Calculated properties

MnP-type palladium monosilicide in Pnma; DFT-PBEsol; volume per atom: 14.6 Å3/atom; vs measured: volume 14.51 Å³/atom (diffraction)
In3AlSb2P2 in Pmm2; MACE-MPA-0 (machine-learned potential); volume per atom: 29.3 Å3/atom
Zn3Cd2HgS6 in Pm; MS2; volume per atom: 22.4 Å3/atom
RbAgB2F8 in Amm2; DFT (r2SCAN); volume per atom: 15.7 Å3/atom
SnCuO2 in P4mm; PBE+D3(BJ); volume per atom: 15.1 Å3/atom
In2GaAl9N12 in P31m; PET-MAD-S 1.6 (machine-learned potential); volume per atom: 11.3 Å3/atom
H2ZnO2 in P-3m1; PBE+D3(BJ); volume per atom: 8.2 Å3/atom; vs measured: H2ZnO2 (P212121): volume 10.72 Å³/atom (298 K, diffraction)
Cd6Se2STe3 in P31m; PET-OMat-S (machine-learned potential); volume per atom: 32.4 Å3/atom
TaWN2 in Pmm2; MACE-MPA-0 (machine-learned potential); volume per atom: 10.3 Å3/atom
In3GaTe3Se in Immm; WC; volume per atom: 27.6 Å3/atom
trigonal tellurium in P3_121; CHGNet 0.3.0 (machine-learned potential) (remark: doubtful: it relaxed to a cell whose proportions differ from the given one's by over 8%); volume per atom: 38.3 Å3/atom; vs measured: volume 33.99 Å³/atom (diffraction)
Hf2RuNi in P4/mmm; PET-OMat-S (machine-learned potential); volume per atom: 16.6 Å3/atom
ordered In0.5Ga0.5Se in Cm; PET-MAD-S 1.6+D3(BJ) (machine-learned potential); volume per atom: 26.9 Å3/atom
LiAgCl2 in P4/mmm; MACE-MPA-0+D3(BJ) (machine-learned potential); volume per atom: 19.5 Å3/atom
FeSbS in P2_1/c; DFT-PBEsol; volume per atom: 16.0 Å3/atom; vs measured: volume 16.63 Å³/atom (diffraction)
ScGa3O6 in P1; DFT (r2SCAN); volume per atom: 10.6 Å3/atom
ordered ZnS0.5Te0.5 in R3m; Stillinger-Weber (force field); volume per atom: 24.3 Å3/atom
ordered Hf0.5Zr0.5O2 in P2_1; SevenNet-l3i5 (machine-learned potential); volume per atom: 11.5 Å3/atom
Bi2Se2S in P2/m; PBE+D3(BJ); volume per atom: 27.4 Å3/atom
BaSrHf2O6 in P4/mmm; DFT-PBEsol; volume per atom: 14.0 Å3/atom
tantalum mononitride (TaN) in I4_1md; rSCAN; volume per atom: 10.8 Å3/atom; vs measured: TaN (P6/mmm): volume 11.28 Å³/atom (diffraction)
hafnium germanate (HfGeO4) in C2/m; MACE-MPA-0 (machine-learned potential); volume per atom: 13.1 Å3/atom; vs measured: HfGeO4 (I41/a): volume 10.34 Å³/atom (diffraction)
MoPBr in P63mc; PET-MAD-S 1.6+D3(BJ) (machine-learned potential); volume per atom: 19.4 Å3/atom
magnesium metasilicate ilmenite; PET-MAD-S 1.6+D3(BJ) (machine-learned potential); volume per atom: 8.7 Å3/atom; vs measured: volume 8.75 Å³/atom (diffraction)